Simulation summary

rhombohedral Ge9Si (space group No. 160); HSE; theoretical minimum direct energy gap 0.919 eV
tetragonal LiCdPO4 (space group No. 82); HSE06@PBE; theoretical minimum direct energy gap 5.461 eV
tetragonal LiCuIn2Se4 (space group No. 82), ε_biax = -3.6% in the (001) plane; HSE; theoretical minimum direct energy gap 1.304 eV [experiment: unstrained LiCuIn2Se4 (alloy, I-42d): band gap = 1.5 eV]
α-GeTe (space group R3m), +2% biaxial strain in the (0001) plane, other dimensions held; HSE03; theoretical minimum direct energy gap 0.739 eV
rhombohedral AlBiO3 (space group No. 148); r2SCAN+rVV10; theoretical minimum direct energy gap 3.587 eV
orthorhombic MgZn3O4 (space group No. 25); LAK; theoretical minimum direct energy gap 1.868 eV [experiment: MgZn3O4 (alloy, P63mc): band gap = 3.83 eV (film, optical absorption)]
KAlMo2O8 (space group P-3m1), +2.4% biaxial strain in the (0001) plane; HSE06@PBE; theoretical minimum direct energy gap 5.634 eV
monoclinic InAl3PAs3 (space group No. 6), under uniaxial strain of -2.4% in the [001] direction; SCAN; theoretical minimum direct energy gap 1.575 eV
HfZrO4 (space group Pmmn); GGA-PBE; theoretical minimum direct energy gap 4.337 eV
orthorhombic WMo3S8 (space group No. 25), applied [100]–[010] shear of +1.8%; HSE; theoretical minimum direct energy gap 2.038 eV
stishovite (silicon dioxide), applied [001]–[110] shear of +2.25%; GW (G0W0 from LDA); theoretical minimum direct energy gap 8.254 eV [experiment: unstrained SiO2 (P42/mnm): optical gap = 8.75 eV (single crystal, 290 K, optical absorption threshold)]
trigonal Bi3Te2Se (space group No. 156), under uniaxial strain of -1.5% in the [1-100] direction; HSE (remark: doubtful: the step to a band edge, which was taken from another method's bands, may not hold here); theoretical minimum direct energy gap 0.375 eV
Sc2InBN4 (space group R-3m); GGA-PBEsol; theoretical minimum direct energy gap 1.926 eV
cubic GaP (gallium(III) phosphide) (space group No. 205); HSE06@PBE; theoretical minimum direct energy gap 0.871 eV [experiment: GaP (F-43m): smallest direct gap = 2.78 eV (E0 end point of the alloy series)]
monoclinic GaInAl2N4 (space group No. 10), in the ScInAl2N4 lattice; GGA-PBEsol; theoretical minimum direct energy gap 1.310 eV
monoclinic CsKGe2Br6 (space group No. 6), uniaxial [100] strain of -3%, laterally clamped; HSE06@PBE; theoretical minimum direct energy gap 3.952 eV